| formula | space group | system | theory | remark | result | experiment |
|---|---|---|---|---|---|---|
| ordered Na0.25Rb0.75H | Pmmm | -0.5% [010] uniaxial strain | DFT (PBE) | - | CBM effective mass 0.49 mₑ | - |
| WSe2 | - | sheet | DFT (PBEsol) | - | calculated E_gap 1.7 eV | - |
| PbTi2SnS6 | P4/mmm | - | DFT (PBE) | - | V/N 22 Å³ per atom | - |
| ZrTiGeSi3 | C2 | -3% biaxial strain in the (001) plane | r2SCAN meta-GGA | - | near-Fermi-level density of states (DOS, window half-width ≈ 0.2 eV) 0.336 states/eV per atom | - |
| ordered In0.75Ga0.25Se | P3m1 | - | PET-OMAD-S+D3(BJ) (machine-learned potential) | - | bulk elastic modulus 36 GPa | - |
| BaCu2O2 | I41/amd | - | rigid-ion Morse (force field) | doubtful: it relaxed to a cell whose proportions differ from the given one's by over 8% | V/N 16 Å³ per atom | volume = 16.48 Å³/atom (diffraction) |
| Ta3Co8Al | R3m | - | DFT (PBE) | - | near-Fermi-level density of states (DOS, window half-width ≈ 0.4 eV) 1.325 states/eV per atom; spin polarization near E_F -22.94 %; maximum atom-resolved spin moment 0.506 μ_B | - |
| Nb2RhGa | Pmmm | - | PET-OMat-S (machine-learned potential) | without LO-TO splitting | maximum zone-center phonon frequency (no LO-TO splitting) 247 1/cm | - |